Simulation summary

crystal	space group	case	theory	remark	result	expt.
K2 Nb1 O6 Ta1	R3m, #160	(0001) plane strained biaxially by +4.5%, remaining dimensions unchanged	DFT-HSE06	-	computed band gap 4.09 eV	unstrained KTa0.5Nb0.5O3 (alloy): band gap = 3.6 eV
Ge2 Si1 Sn1	R3m, #160	biaxially strained by -3% in the (0001) plane	DFT-PBE	-	density of electronic states g(E) within roughly 0.2 eV on either side of the Fermi level 0.097 states/eV per atom; strain energy 20.28 meV atom⁻¹; average in-plane stress (σ_xx + σ_yy)/2 (tensile > 0) -4.186 GPa	-
In2 S1 Se1	P-6m2, #187	-	PET-OMat-S+D3(BJ) (machine-learned potential)	-	lowest zone-center optical phonon frequency (negative if imaginary) 15.82 cm⁻¹	-
Au1 Cr1 O2	R-3m, #166	under 10 GPa pressure	DFT-r2SCAN	-	maximum local spin moment 2.854 μB	-
SnSi2O6	C222	-	DFT-PBE	-	computed E_g^dir 3.507 eV	-
GaN (gallium nitride)	-	-	GW (G0W0 from PBE)	-	computed E_g^dir 2.907 eV	band gap = 3.5 eV (wurtzite)
Co1 Fe1 Ni5 Pt1	P4/mmm, #123	uniaxial [110] strain of -1.2%	DFT-PBE	-	cell volume per atom 11.6 Å³ per atom	-
Ag1 Cl4 In1	C2/m, #12	(100) plane strained biaxially by +1.5%, remaining dimensions unchanged	PBE+D3(BJ)	-	computed E_g^dir 1.811 eV	-
K3 Nb2 O9 Ta1	P4mm, #99	uniaxial [110] strain of +1%	DFT-PBEsol	-	strain energy 0.967 meV atom⁻¹; uniaxial normal stress (compression negative) 2.606 GPa	-
Re3N	P-6m2	+1% biaxial strain in the (11-20) plane	DFT-r2SCAN	-	computed band gap 0.00 eV	-
Mo1 W2	Cmme, #67	(001) plane strained biaxially by +3.6%, remaining dimensions unchanged	PET-MAD-S 1.6 (machine-learned potential)	-	strain energy 62.06 meV atom⁻¹; average in-plane stress (σ_xx + σ_yy)/2 (tensile > 0) 16.66 GPa	-
Hf3 Se8 Ti1	C2/m, #12	-	PET-MAD-S 1.6 (machine-learned potential)	-	formation energy from the elements -1.35 eV atom⁻¹	-
Ag1 Br1 Cl1 Na1	P3m1, #156	-	PET-OMat-S (machine-learned potential)	-	bulk elastic modulus 20 GPa	-
L10 NiPt	-	-	AM05	-	density of electronic states g(E) within roughly 0.2 eV on either side of the Fermi level 1.696 states/eV per atom; average Fermi velocity 3.037 10⁵ m/s; electron spin polarization in an energy window around E_F -38.14 %; total energy with respect to the CuPt structure type -44.75 meV atom⁻¹	-
Nb3 Te4	P6_3/m, #176	uniaxial [1-100] strain of -3%, laterally clamped	DFT-r2SCAN	-	density of electronic states g(E) within roughly 0.4 eV on either side of the Fermi level 0.379 states/eV per atom; strain energy 7.653 meV atom⁻¹; uniaxial normal stress (compression negative) -3.017 GPa	-
Ta2 Ti1	Fd-3m, #227	lattice parameters set to HfTa2 values	DFT-PBEsol	-	net magnetic moment μ 0.36 Bohr magnetons per atom	-
Al2 Hf2 Mn1 Mo1	Amm2, #38	biaxially strained by +1% in the (010) plane	DFT-PBE	-	lattice parameter a 8.698 angstrom; cell parameter along the b axis 5.210 angstrom; c-axis lattice parameter 8.996 angstrom; density 9.154 g/cm3; mean nearest-neighbour distance 2.710 angstrom; minimum first-shell coordination distance d_min of Mo 2.523 angstrom	-
Co1 Ni2 Pt1	Pmmm, #47	-	WC	-	density of electronic states g(E) within roughly 0.2 eV on either side of the Fermi level 1.220 states/eV per atom; average Fermi velocity 2.610 10⁵ m/s; electron spin polarization in an energy window around E_F -64.89 %; maximum local spin moment 1.819 μB	-
Al2 B1 In1 N4	P-42m, #111	-	DFT-r2SCAN	-	formation energy from the elements -0.82 eV atom⁻¹	-
GeSb2Se2Te2	-	sheet, +1.2% biaxial strain in its plane	DFT-PBE	doubtful	ionisation energy 4.42 eV	-
La1 O6 Rb1 Ru2	P4/mmm, #123	-	MACE-MPA-0 (machine-learned potential)	-	cell volume per atom 12.9 Å³ per atom	-
Ga1 N3 Y2	I4/mmm, #139	-	DFT-PBEsol	-	bulk elastic modulus 164 GPa	-
Ga1 In3 N4	P-43m, #215	-	SevenNet-l3i5 (machine-learned potential)	-	bulk elastic modulus 138 GPa	-
Cs4 F12 Nb1 Pt1	P-3m1, #164	-	DFT-PBE	-	cell volume per atom 21.5 Å³ per atom	-
CsCl-type SiRu	Pm-3m	-	DFT-PBEsol	without LO-TO splitting	highest optical phonon frequency at Γ 238 cm⁻¹	-
W3Mo2	Fmmm	-	TPSS	-	cell volume per atom 15.9 Å³ per atom	-
Ge3Si5	Cm	at 4 GPa	HSE06@PBE	-	computed band gap 0.82 eV	-
Al6 As4 P1 Sb1	R3, #146	-	mBJ	-	harmonic mean of the directional hole effective masses 0.360 m0	-
As3 B5 Ga1 N3	P-6m2, #187	-	rev-vdW-DF2	-	cell volume per atom 14.0 Å³ per atom	-
C2 Ge1 Si2 Sn1	P3m1, #156	-	revPBE	doubtful: it includes the strain energy of another functional's geometry	formation energy from the elements 0.12 eV atom⁻¹	-
Pt1 S2 Se2 Zr1	-	2D slab, biaxially strained in plane by +0.8%	GFN1-xTB (tight binding)	doubtful	electron effective mass m* 0.69 m0	-
Lu1 Ni4 O8 Sc1	C2/m, #12	-	PET-OMat-S (machine-learned potential)	-	cell volume per atom 11.7 Å³ per atom	-